compound  symmetry  case  theory  volume [Å³/atom]  experiment
Co2Fe5MnNi2  P4/mmm  -  MACE-MPA-0 (machine-learned potential)  11.6  -
antiperovskite CSc3Sn  -  -  PET-OMat-S (machine-learned potential)  18.7  -
Ca2TaO4  Cmce  -  r2SCAN  13.3  -
DyNi2Sb2  P4/nmm  -  PBE  19.4  -
Pb2P2O7 (lead(II) pyrophosphate)  P21/c  biaxially strained by +1.5% in the (001) plane  PBEsol  15.9  unstrained Pb2P2O7 (P-1): volume 13.86 Å³/atom (diffraction)
MoTe4Ti  C2/m  +1% axial strain in the [010] direction  rev-vdW-DF2  26.1  -
Ca2Fe6O12Sr  P-6  -  PBE+U  11.3  -
ordered In0.75Ga0.25Sb  P-43m  -  MACE-MPA-0+D3(BJ) (machine-learned potential)  33.1  -